ZrPtGe (space group F-43m) was studied in r2SCAN meta-GGA, where its atomic volume equals 19.6 Å3/atom. In the lab, ZrPtGe (Pnma) shows a volume of 16.91 Å³/atom (295 K, diffraction).
Within HSE06 hybrid DFT, ZrNb2CN2 (space group Imm2) is found to have an electronic density of states near the Fermi level (within about 0.2 eV) of 0.262 states/eV per atom.
Within MACE-MPA-0 (machine-learned potential), Al$_{5}$In$_{2}$N$_{4}$As$_{3}$ (space group #8) (remark: doubtful: it relaxed to a cell whose proportions differ from the given one's by over 8%) is found to have an isotropic shear modulus μ (Hill approximation) of 37.93 GPa, a Young's modulus E in the Hill approximation of 101.4 GPa, a Poisson's ratio ν$_{H}$ in the Hill approximation of 0.337, an empirical-model Hv of 5.728 GPa, a polycrystalline P-wave velocity of 5.719 km s⁻¹ and a transverse elastic wave velocity in the polycrystal of 2.839 km s⁻¹.
Mn2Al2SiGe (space group Imma) was studied in HSE06 hybrid DFT (remark: doubtful), where its atomic volume equals 15.9 Å3/atom.
YbCs$_{2}$Cl$_{4}$ (space group #139) was studied in GGA-PBEsol (remark: doubtful; 4f levels left out), where its calculated minimum direct band gap equals 5.209 eV.
Within optPBE-vdW, Si (space group Ia-3) (+1.5% biaxial strain in the (110) plane) is found to have a ΔE vs. the undeformed cell of 4.787 meV/atom and a mean in-plane stress (negative in compression) of 2.749 GPa.
PdLa$_{2}$Mg$_{2}$ (space group #139) (+3% equibiaxial strain in (001)) was studied in HSEsol, where its ΔE vs. the undeformed cell equals 7.609 meV/atom and its mean in-plane stress (negative in compression) equals 1.680 GPa.
ordered AlAs$_{0.2}$Sb$_{0.8}$ (space group #44) was studied in GGA-PBEsol, where its electron band mass equals 0.37 m0.
Within r2SCAN meta-GGA, ZnCdMg$_{2}$TeSe$_{3}$ (space group #25) is found to have a static relative permittivity of 8.4.
HfAg$_{2}$BaSe$_{3}$S (space group #1) was studied in rev-vdW-DF2, where its atomic volume equals 27.4 Å3/atom.
Pt$_{2}$Os (space group #164) was studied in GGA-PBEsol (remark: without LO-TO splitting), where its highest Γ-point phonon frequency equals 178 1/cm.
Nb3Rh (space group Pm-3n) was studied in HSE03+SOC, where its calculated bandgap equals 0.00 eV. In the lab, it shows a band gap of 0 eV (A15, a metal, no gap).
TeOF$_{2}$ (space group #29) was studied in rVV10, where its atomic volume equals 16.2 Å3/atom. In experiments on TeOF2 (P21), the volume is 15.07 Å³/atom (diffraction).
Within r2SCAN meta-GGA, Au$_{2}$RhBa (space group #166) is found to have a ρ(300 K) of 29.0 μΩ-cm.
Within GGA-PBEsol, Cu2O (space group Pn-3m) is found to have an atomic volume of 12.5 Å3/atom. As measured, it has a volume of 12.96 Å³/atom (diffraction).
Within GGA-PBEsol, TiLiNaF$_{6}$ (space group #149) is found to have an incompressibility of 51 GPa.
pyrite-type platinum pernitride was studied in sX-LDA, where its calculated bandgap equals 1.78 eV.
Within GGA-PBEsol, Ba$_{2}$AsI (space group #166) is found to have a highest Γ-point phonon frequency of the simulation cell of 135.7 1/cm.
InCuSiS$_{4}$ (space group #82) (+1% (001) biaxial strain, out-of-plane dimension fixed) was studied in vdW-DF-cx, where its calculated bandgap equals 1.60 eV.
Within r²SCAN+rVV10, CoSrO$_{6}$I (space group #149) is found to have an electron band mass of 2.60 m0.
Within SCAN+rVV10, AlGaNP (space group #26) is found to have an enthalpy of formation of -0.72 eV atom⁻¹.
ZnCdSi$_{2}$P$_{4}$ (space group #82) was studied in SevenNet-l3i5 (machine-learned potential), where its isotropic shear modulus μ (Hill approximation) equals 32.68 GPa, its Young's modulus E in the Hill approximation equals 85.79 GPa, its stiffness matrix element C11 equals 105.0 GPa, its stiffness matrix element C12 equals 60.49 GPa, its stiffness matrix element C13 equals 62.22 GPa and its stiffness matrix element C33 equals 105.9 GPa.
Within GGA-PBEsol, Ti2Ag4Ni2B (space group I4/mmm) (on the lattice of Ti2Rh4Ni2B) is found to have a magnetic moment of 0.28 μB/atom.
Ca$_{6}$Si$_{2}$O (space group #225) was studied in SG4, where its incompressibility equals 47 GPa.